Simulation summary

Crystal & Symmetry & Method & Volume per atom [Å^3/atom] & measured \\
\hline
YPd2Cd3 & P6/mmm & GGA-PBE & 21.1 & - \\
orthorhombic RbSn$_{2}$BrF$_{4}$ & Fmm2, orthorhombic & r²SCAN+rVV10 & 21.3 & - \\
monoclinic Li$_{2}$YSbS$_{4}$ & C2, monoclinic & HSE & 20.7 & - \\
rhombohedral copper(II) sulfide & R$\bar{3}$m, rhombohedral & r²SCAN+rVV10 & 17.0 & CuS (P63/mmc): volume 17.01 Å³/atom (diffraction) \\
stannite-type copper zinc silicon selenide & - & r²SCAN & 21.1 & - \\
orthorhombic magnesium indium oxide & Imma, orthorhombic & HSE & 12.5 & - \\
tetragonal V$_{3}$Ga$_{2}$Al$_{7}$ & I4/mmm, tetragonal & r²SCAN & 14.4 & - \\
orthorhombic Y$_{2}$Ru$_{3}$Ge$_{5}$ & Ibam, orthorhombic & r²SCAN & 17.5 & - \\
Ca12Al14O33 & P1 & r²SCAN & 14.6 & - \\
rhombohedral NaBi$_{2}$InO$_{6}$ & R3, rhombohedral & r²SCAN & 13.7 & - \\
α-tin monosulfide & Pnma, orthorhombic & r²SCAN & 25.5 & volume 24.19 Å³/atom (diffraction) \\
cubic Th$_{3}$HgC & Pm$\bar{3}$m, cubic & GGA-PBEsol & 25.1 & - \\
orthorhombic K$_{4}$S$_{3}$Cl$_{2}$ & Cmc2$_{1}$, orthorhombic & r²SCAN+rVV10 & 28.4 & - \\
YInSb₂O₈ & P3̄1m & HSE & 12.8 & - \\
CsCu2InTe3 & Ama2 & r²SCAN+rVV10 & 31.2 & - \\
Pb2SnCl6 & P-62m & r²SCAN+rVV10 & 24.6 & - \\
Lu2GeTe & R-3m & r²SCAN+rVV10 & 25.5 & - \\
orthorhombic TiP$_{2}$S$_{6}$ & Fdd2, orthorhombic & r²SCAN+rVV10 & 24.8 & volume 24.13 Å³/atom (diffraction) \\
monoclinic Na$_{2}$TiO$_{3}$ & C2/c, monoclinic & r²SCAN+rVV10 & 13.1 & - \\
cubic BaPtSi & P2$_{1}$3, cubic & r²SCAN & 24.8 & - \\
hexagonal CaPdIn & P$\bar{6}$2m, hexagonal & r²SCAN & 22.5 & - \\
orthorhombic LaNiRh$_{2}$B$_{2}$ & Cmmm, orthorhombic & r²SCAN & 13.0 & - \\
triclinic KGa$_{2}$I$_{3}$Br$_{4}$ & P$\bar{1}$, triclinic & r²SCAN+rVV10 & 36.2 & - \\
tetragonal TiMoB$_{2}$O$_{8}$ & I$\bar{4}$m2, tetragonal & r²SCAN & 8.4 & - \\